Calculated properties

Ta3Ti2C5 [C2/m]; PBEsol; V/N: 10.6 A^3/atom
EuZnSi [Immm], -0.8% biaxial strain in the (100) plane; PBEsol; V/N: 20.3 A^3/atom [experiment: unstrained EuZnSi (P63/mmc): volume 23.02 Å³/atom (diffraction)]
LaB3O6 [C2/c]; PBEsol; V/N: 10.4 A^3/atom [experiment: volume 10.53 Å³/atom (diffraction)]
galaxite (MnAl₂O₄), -0.8% isotropic strain within the (001) plane; PBEsol; V/N: 9.7 A^3/atom
GeZr3O8 [I4/mmm]; r²SCAN; V/N: 10.5 A^3/atom [experiment: GeZr3O8 (I-42m): volume 10.91 Å³/atom (diffraction)]
Al₃O₄ [Imma, No. 74]; r2SCAN+rVV10; V/N: 9.5 A^3/atom
PtNi₅ [P2/m, No. 10], ε_[010] = +0.75%, uniaxial; MEAM (force field); V/N: 11.8 A^3/atom
WVO4 [I-4m2], at 5 GPa; PBEsol; V/N: 10.0 A^3/atom
NaSbTe₂ [R-3m, No. 166], ε_[0001] = +1.2%, uniaxial; CHGNet 0.3.0 (machine-learned potential); V/N: 32.2 A^3/atom
Nb₃AsP₂ [Cm, No. 8], +1.5% isotropic strain within the (001) plane; PET-MAD-S 1.6 (machine-learned potential); V/N: 16.8 A^3/atom
Ti₂S₃O [Amm2, No. 38], ε_[010] = -0.8%, uniaxial; LDA; V/N: 15.6 A^3/atom
rhombohedral CuScO₂; PBEsol; V/N: 12.6 A^3/atom [experiment: volume 12.75 Å³/atom (diffraction)]
YScTa₂O₈ [P2, No. 3], ε_[010] = -1.6%, uniaxial; MACE-MPA-0 (machine-learned potential); V/N: 12.5 A^3/atom
AuSbTe₂ [R-3m, No. 166]; MACE-MPA-0 (machine-learned potential); V/N: 28.1 A^3/atom
In2SbBi [P21/m], +0.8% biaxial strain in the (001) plane; PBEsol; V/N: 28.7 A^3/atom
Hg₃SiTe [Pmmm, No. 47]; MACE-MPA-0 (machine-learned potential); V/N: 26.7 A^3/atom
Fe₃Si [Fm-3m, No. 225]; PBE; V/N: 11.0 A^3/atom [experiment: volume 11.34 Å³/atom (diffraction)]
CaCo6As4 [P-6m2]; PBE; V/N: 13.4 A^3/atom
GeSn₃S₅Se₃ [Pm, No. 6]; optB88-vdW; V/N: 24.1 A^3/atom
CdHgSeTe [P3m1, No. 156]; PBEsol; V/N: 31.4 A^3/atom
LaBiAl₂O₆ [Fm-3m, No. 225]; PBEsol; V/N: 10.7 A^3/atom
Zr₃N [R-3c, No. 167]; PBEsol; V/N: 17.7 A^3/atom
pyrite CoS₂; AM05 (remark: doubtful); V/N: 13.1 A^3/atom [experiment: volume 14.16 Å³/atom (295 K, diffraction)]
MgSnO3 [R3m]; rev-vdW-DF2; V/N: 14.0 A^3/atom